formula, symmetry, measured, method, result
La3Mg2Ga4, C2/m, -, DFT (r2SCAN), real part of the relative permittivity at 633 nm 4.2; imaginary permittivity ε″ at 633 nm 22
TmBi2O4Cl, P4/mmm, volume = 16.29 Å³/atom (diffraction), DFT (r2SCAN), volume 16.4 Å³ per atom
SnRb2Cl4F2, "C2/m, #12", -, r2SCAN+rVV10, principal EFG component Vzz at the Cl site 16.1 ×10²¹ V/m²; EFG asymmetry (Cl) 0.10; Cl quadrupolar coupling magnitude 31.7 MHz; Cl NQR frequency ν_NQR (highest line) 15.9 MHz; principal EFG component Vzz at the F site 12.6 ×10²¹ V/m²; EFG asymmetry (F) 0.14
Rh4La2SrAs4, "Pmmm, #47", -, DFT (r2SCAN), ΔEf -1.10 eV atom⁻¹
BaPd3Si, Imma, -, DFT (r2SCAN), barium 5d density of states at the Fermi energy per eV per barium atom 0.25; palladium 4d density of states at the Fermi energy per eV per palladium atom 0.23; silicon 3p density of states at the Fermi energy per eV per silicon atom 0.75
SrC18, P-62m, -, r2SCAN+rVV10, real part of the relative permittivity at 633 nm -0.90; imaginary permittivity ε″ at 633 nm 2.3
Zn2Ni2La3Si4, "Immm, #71", -, DFT (r2SCAN), shortest Ni–Si bond length 2.36 Å; shortest Si–Si bond length 2.38 Å; shortest Zn–Si bond length 2.42 Å; shortest La–Ni bond length 3.08 Å; shortest La–Si bond length 3.22 Å
NaEuC2O6, "Pmc21, #26", -, DFT (r2SCAN), shortest C–O bond length 1.28 Å; shortest Na–O bond length 2.29 Å; shortest Eu–O bond length 2.43 Å
PtTe2Se2, C2/m, -, r2SCAN+rVV10, real part of the relative permittivity at 633 nm 7.1; imaginary permittivity ε″ at 633 nm 18
Ti3ZrAs4, "P3m1, #156", -, DFT (r2SCAN), shortest Ti–As bond length 2.53 Å; shortest Zr–As bond length 2.67 Å
WNb2S6, "C2/m, #12", -, r2SCAN+rVV10, number of 5d electrons per tungsten atom in filled states 4.9; barycentre of the filled part of the W 5d band referenced to the Fermi energy -3.37 eV; number of 4d electrons per niobium atom in filled states 3.9; number of 3p electrons per sulfur atom in filled states 4.4; barycentre of the filled part of the S 3p band referenced to the Fermi energy -3.49 eV
MnTiSi2, "Immm, #71", -, DFT (r2SCAN), maximum integrated spin magnetization within an atomic sphere 1.95 μ_B; energy by which the best altermagnetic configuration is favored over the best non-altermagnetic one -16 meV per magnetic atom